Computed values

Formula & Symmetry & System & Method & Remark & Result & measured \\
\hline
NbTa$_2$MoC$_4$ & P4/mmm & - & SevenNet-l3i5 (machine-learned potential) & without LO-TO splitting & top zone-centre optical mode 629 cm⁻¹ & - \\
InAl$_7$As$_5$Bi$_3$ & R3m & on the lattice of InAl7As5Sb3 & GGA-PBEsol & without LO-TO splitting & top zone-centre optical mode 366 cm⁻¹ & - \\
orthorhombic SiS$_2$ & Ibam & -1.5% uniaxial strain along [100] & rev-vdW-DF2 & - & calculated electronic band gap 2.53 eV & - \\
SnAl$_2$Se & I$\bar{4}$2d & - & GGA-PBEsol & - & second-order elastic constant C$_{44}$ 30.98 GPa; highest Γ-point phonon frequency of the simulation cell 336.0 cm⁻¹; Poisson's ratio (Voigt–Reuss–Hill average) 0.295; aggregate compressional wave velocity V$_P$ 4.594 km/s; transverse wave speed c$_T$ in a polycrystalline solid 2.478 km/s; Debye temperature Θ$_D$ from the average sound velocity 275.6 K & - \\
CuCo & Pm$\bar{3}$m & - & GGA-PBEsol & - & mean density of states in a window of roughly ±0.2 eV centred on E$_F$ 0.875 states/eV per atom; ⟨v$_F$⟩ 3.250 10⁵ m/s; spin polarisation in the vicinity of the Fermi level -69.00 %; second-order elastic constant C$_{11}$ 195.6 GPa; second-order elastic constant C$_{12}$ 198.5 GPa; second-order elastic constant C$_{44}$ 168.3 GPa & - \\
AuSrSF & P4/nmm & - & HSE & - & calculated electronic band gap 1.33 eV & - \\
WNi3In2 & P4/mmm & - & PET-OMat-S (machine-learned potential) & without LO-TO splitting & top zone-centre optical mode 204 cm⁻¹ & - \\
ordered Ga$_{0.5}$In$_{0.5}$As$_{0.5}$P$_{0.25}$Sb$_{0.25}$ & P2 & - & r²SCAN & - & wavenumber of the lowest-lying optical phonon at the Brillouin zone centre (negative if imaginary) 54.70 cm⁻¹ & - \\
delafossite AlCuO$_2$ & R$\bar{3}$m & - & r²SCAN & - & unit-cell edge length a 2.843 Å; c 16.97 Å; density 5.137 g cm⁻³; mean nearest-neighbor separation 1.875 Å; shortest bond length from O to its first coordination sphere 1.866 Å; d$_{max}$ from O to its first coordination shell 1.903 Å & a = 2.858, c = 16.958 Å (delafossite), density = 5.104 g/cm³ (rhombohedral, X-ray) \\
Hf$_2$N$_2$Se & P6$_3$/mmc & on the lattice of Hf2N2S & HISS & - & calculated electronic band gap 1.89 eV & - \\
Zn$_2$SnCdTe$_4$ & I$\bar{4}$ & -0.75% uniaxial strain along [001] & HSE & without LO-TO splitting & top zone-centre optical mode 168 cm⁻¹ & - \\
ilmenite-type ZnSnO3 & R-3 & +3% biaxial strain in the (0001) plane & GGA-PBEsol & - & calculated lowest direct bandgap 1.243 eV & unstrained ZnSnO3 (R-3): band gap = 3.7 eV (powder, optical absorption) \\
ordered Mg$_{0.5}$Cd$_{0.5}$O & R$\bar{3}$m & +2% biaxial strain in the (0001) plane & MS2 & - & volume 11.5 Å^3/atom & - \\
InSc$_2$Y$_3$N$_6$ & Cmmm & - & r²SCAN & - & bulk modulus B 178 GPa & - \\
NiCuTa & P6$_3$/mmc & - & r²SCAN & - & formation energy per atom -0.06 eV/atom & - \\
Mg2Ta2Ti & I4/mmm & - & MACE-MPA-0 (machine-learned potential) & - & volume 18.9 Å^3/atom & - \\
Pt$_3$C & R$\bar{3}$c & - & LDA & - & mean density of states in a window of roughly ±0.4 eV centred on E$_F$ 0.492 states/eV per atom & - \\
PtSnS$_2$Se$_2$ & P$\bar{3}$m1 & +2% biaxial strain in the (0001) plane & rVV10 & - & calculated electronic band gap 0.00 eV & - \\
Sn$_2$LaKO$_6$ & Imm2 & - & RS-DDH & - & calculated electronic band gap 3.80 eV & - \\
InSn & P4/mmm & at 2 GPa & optB88-vdW & - & mean density of states in a window of roughly ±0.2 eV centred on E$_F$ 0.534 states/eV per atom; ⟨v$_F$⟩ 10.83 10⁵ m/s & - \\
Zn$_3$SSe$_2$ & I$\bar{4}$m2 & +2.4% biaxial strain in the (001) plane, other dimensions held & GW (G0W0 from r2SCAN) & - & calculated lowest direct bandgap 2.576 eV & - \\
Pb$_2$TlKBr$_6$ & R3 & on the lattice of KTlSn2Br6 & GGA-PBEsol & without LO-TO splitting & top zone-centre optical mode 153 cm⁻¹ & - \\
PdFe$_2$Nb$_2$Ti & I4mm & - & GAM & - & formation energy per atom 0.05 eV/atom & - \\
InLi$_3$Na$_2$O$_4$ & C2 & - & HSE & - & transverse wave speed c$_T$ in a polycrystalline solid 2.977 km/s; Debye temperature Θ$_D$ from the average sound velocity 429.0 K & - \\
Sc$_3$SeS$_2$ & Immm & - & r²SCAN & - & formation energy per atom -2.03 eV/atom & - \\
WCrV & Fmm2 & - & GGA-PBEsol & - & volume 13.2 Å^3/atom & - \\
Mo$_3$W$_4$ & R3m & - & MACE-MPA-0 (machine-learned potential) & - & shear modulus (VRH average) 137.4 GPa; isotropic Young's modulus in the Voigt–Reuss–Hill (VRH) scheme 363.6 GPa; second-order elastic constant C$_{11}$ 517.7 GPa; second-order elastic constant C$_{12}$ 247.3 GPa; second-order elastic constant C$_{13}$ 261.6 GPa; second-order elastic constant C$_{33}$ 509.5 GPa & - \\
ordered Sc$_{0.75}$In$_{0.125}$Al$_{0.125}$N & R3m & - & TASK & - & calculated lowest direct bandgap 2.002 eV & - \\
RuNO2F6 & Cmmm & at 6 GPa & LDA & without LO-TO splitting & top zone-centre optical mode 2412 cm⁻¹ & - \\
Na2CuTaS4 & I-42m & - & HSEsol & doubtful & harmonic mean of the directional hole effective masses 1.489 m0 & - \\
Al$_9$Mo$_2$Nb & Fmmm & - & PET-OMat-S (machine-learned potential) & - & highest Γ-point phonon frequency of the simulation cell 397.4 cm⁻¹ & - \\
CaAg2Se2 & P-3m1 & - & r²SCAN & - & electron effective mass m* 0.14 m0 & - \\